DFT results

Fe4Co3Pt (P4/mmm); DFT-PBE; mean atomic volume: 12.2 Å³ per atom
vacancy-ordered double perovskite cesium chlorostannate, biaxially strained by -1% in the (110) plane; PET-OMAD-S (machine-learned potential) (remark: without LO-TO splitting); highest optical phonon frequency at Γ: 296 cm^-1; vs expt.: unstrained Cs2SnCl6 (vacancy-ordered double perovskite, Fm-3m): highest zone-centre phonon 308 cm⁻¹ (powder, Raman spectroscopy)
In6TeS5, nanosheet, uniaxial ε = +1.5% along the shortest lattice translation; SevenNet-0 (machine-learned potential); strain energy E_s: 0.774 meV per atom; uniaxial membrane stress (negative in compression): 0.503 N/m
Na5InSe2S2 (P21), -1% uniaxial strain along [001]; DFT-PBEsol; mean atomic volume: 24.4 Å³ per atom